First-principles data

HSE12 run on Ag7In6 in R-3m, (10-11) surface, 14.4 Å film finished: calculated band-gap energy = 0.00 eV
PBEsol+DMFT run on (100) Pt₂FeW surface in I4/mmm, d_slab = 7.5 Å finished: calculated band-gap energy = 0.00 eV
vdW-DF-cx run on CuNi, (001) thin film, film thickness ca. 8 Å, Miller–Bravais indices {10-11} in the hexagonal parent, Ag substitution at the outermost Cu positions finished: calculated band-gap energy = 0.00 eV
M08-SO run on Ca₄BaSe₅ in C2/m finished: calculated band-gap energy = 4.68 eV
optB86b-vdW run on Sr2Mn4SiGe3 in Amm2 finished: calculated band-gap energy = 0.00 eV
LDA (VWN) run on ZnRu₂V in Immm finished: calculated band-gap energy = 0.00 eV
HSE06 run on (112̄0) Zn₂Au₂YMg surface in P3̄m1, d_slab = 6.7 Å finished: calculated band-gap energy = 0.00 eV
HSE06 run on (101̄0) Ga₃Ni₄Mg surface in R3̄m, d_slab = 4.7 Å finished: calculated band-gap energy = 0.00 eV
LDA run on (101̄0) Ga₂Ir surface in P6̄2m, d_slab = 6.1 Å finished: calculated band-gap energy = 0.00 eV
PBEsol run on SiO₂ in I4₁/amd finished: calculated band-gap energy = 6.10 eV; vs observed: SiO2 (phase not stated): band gap = 9.0 eV (300 K)
r2SCAN+SOC run on Ti5WGe2Si2 in Cmmm, (100) surface, 3.5 Å film finished: calculated band-gap energy = 0.00 eV
HSE06 run on Sc3RuPt2 in P-3m1 finished: calculated band-gap energy = 0.00 eV
HSE06 run on NbInS2 in P-6m2, (11-20) surface, 9.8 Å film finished: calculated band-gap energy = 0.00 eV
WC run on NbNiSi2 in P4/nmm, (100) surface, 8.9 Å film finished: calculated band-gap energy = 0.00 eV
HSE06 run on (110) Ir₄Mg surface in I4/m, d_slab = 8.6 Å finished: calculated band-gap energy = 0.00 eV
HSE06 run on MgCd3STe3 in P3m1, (11-20) surface, 11.1 Å film finished: calculated band-gap energy = 2.36 eV
r2SCAN run on AgPt₃Ca₄ in R3̄m finished: calculated band-gap energy = 0.00 eV
r2SCAN run on Pb₂Ca₂TeS₃ in I4/mmm finished: calculated band-gap energy = 1.08 eV
HSE06 run on Zr2N in I41/amd, (101) surface, 8.1 Å film finished: calculated band-gap energy = 0.00 eV
HSE06 run on AlZnAu₂La, (100) thin film, ~8 Å thick, outermost Al replaced by Ge finished: calculated band-gap energy = 0.00 eV
MS-PBEl run on UPO₄Cl in Cmcm (remark: doubtful) finished: calculated band-gap energy = 0.00 eV
HSE06 run on Cu5Al2Si in I4/mmm, (100) surface, 7.5 Å film finished: calculated band-gap energy = 0.00 eV
PBEsol run on SnGaBa₂As in P2₁/m finished: calculated band-gap energy = 0.00 eV
PBEsol run on (101̄0) delafossite PdRhO₂ surface, d_slab = 4.4 Å finished: calculated band-gap energy = 0.00 eV; vs observed: bulk PdRhO2 (R-3m): band gap = 0 eV (metallic, no gap)
PBEsol run on In₃Zn₂ in P4/mbm finished: calculated band-gap energy = 0.00 eV
vdW-DF3-opt1 run on Si₃CN₄ in Pm finished: calculated band-gap energy = 0.97 eV
PBEsol run on InGa5Al2N2P6 in Cm finished: calculated band-gap energy = 0.00 eV
HSE06 run on SrReO3 in C2/m, (100) surface, 12.3 Å film finished: calculated band-gap energy = 1.79 eV
HSE06 run on AlGa₂Sb₃ in P6₃mc finished: calculated band-gap energy = 0.90 eV
HSE06 run on (101̄0) Al₃Cu₂NiZr₃ surface in P6̄2m, d_slab = 11.2 Å finished: calculated band-gap energy = 0.00 eV
HSE06 run on (010) NiVGe surface in P2₁/m, d_slab = 6.1 Å finished: calculated band-gap energy = 0.00 eV
HSE06 run on TlHgCl, (100) thin film, ~9 Å thick, indexed on the ordered crystal's axes, outermost Cl replaced by I finished: calculated band-gap energy = 1.34 eV